Computed values

Calculations on Ca₄Ga₃Si₅ (space group #25) with DFT-r2SCAN yield a crystallographic density D_x of 3.34 g cm⁻³, an energy above the convex hull of competing phases of 24 meV atom⁻¹, a cohesive energy E_c of 3.83 eV atom⁻¹ and a N(E_F) of 0.33 per eV per atom.
Calculations on PbYCuSe₂S (space group #63) with DFT-r2SCAN yield a calculated energy gap of 1.80 eV.
Calculations on Na3AlH6 (space group R-3) with DFT-PBEsol yield a net magnetic moment μ of 0.00 μB/atom.
With DFT-r2SCAN, we obtain for Ta2NiH (space group I4/mcm) a dω/dP of the highest-frequency Γ-point mode of 6.08 cm⁻¹ per GPa, a −∂ln ω/∂ln V of the highest-frequency phonon at Γ of 1.10, a dω/dP of the highest Raman-active mode of 5.92 cm⁻¹ per GPa, a lowest mode Grüneisen parameter among Γ-point phonons above 50 cm⁻¹ of 1.07, a B (hydrostatic compression) of 236 GPa and a frequency of the highest optical mode at q = 0 neglecting LO–TO splitting of 1308 cm⁻¹.
With DFT-r2SCAN, we obtain for Zr2TcIr (space group Fm-3m) a formation energy per atom of -0.79 eV atom⁻¹.
Calculations on CsPtH (space group #63) with DFT-r2SCAN yield a net magnetic moment μ of 0.00 μB/atom.
With DFT-r2SCAN, we obtain for MgPdAl (space group #62) a crystallographic density D_x of 5.23 g cm⁻³, an energy above the convex hull of competing phases of 24 meV atom⁻¹, a cohesive energy E_c of 3.78 eV atom⁻¹ and a N(E_F) of 0.33 per eV per atom.
With DFT-HSE06, we obtain for CrVO4-type gallium orthophosphate a calculated energy gap of 5.40 eV. As measured, GaPO4 (P3121) has a band gap of 7.1 eV.
Calculations on CuZr₂Se₄ (space group #227) with PBEsol, Reuss's bound at 300 K yield a Reuss lower bound on the bulk modulus at T = 300 K from GGA-PBEsol of 81.7 GPa.
With DFT-r2SCAN, we obtain for AuIn2 (space group Fm-3m) an electrical resistivity due to phonon scattering at 300 K in the direction of highest conductivity, calculated with r²SCAN of 7.82 μΩ-cm, a r2SCAN electrical resistivity anisotropy ratio (max/min) of 1, a ρ_ph(77 K) from Ziman's formula with r2SCAN of 1.68 μΩ-cm, a temperature coefficient of the phonon-limited resistivity at 300 K in r2SCAN of 0.34 % per K, a τ_Drude (300 K, r2SCAN) of 11.0 fs and a r2SCAN plasma frequency of 7.55 eV.
Calculations on PdSnS (space group P213) with DFT-HSE06 yield a net magnetic moment μ of 0.00 μB/atom.
Calculations on ScNiPH (space group P-6m2) with DFT-PBEsol yield a square-wire resistivity ρ (w = 8 nm, T = 300 K) of 27.2 μΩ-cm.
Calculations on RbScSe2 (space group R-3m) with DFT-r2SCAN yield a static relative permittivity of 13.5.
Calculations on LiClF₂ (space group #5) with r²SCAN+rVV10 yield a volume per atom of 14.0 Å³/atom.
With DD-r²SCANH with spin-orbit coupling, we obtain for NaBiZn₂Te₄ (space group #164) an energy by which the lowest direct gap exceeds the band gap with the DD-r2SCANH functional of 0.04 eV.
Calculations on CdTaS₂ (space group #194) with r²SCAN+rVV10 yield a net magnetic moment μ of 0.00 μB/atom.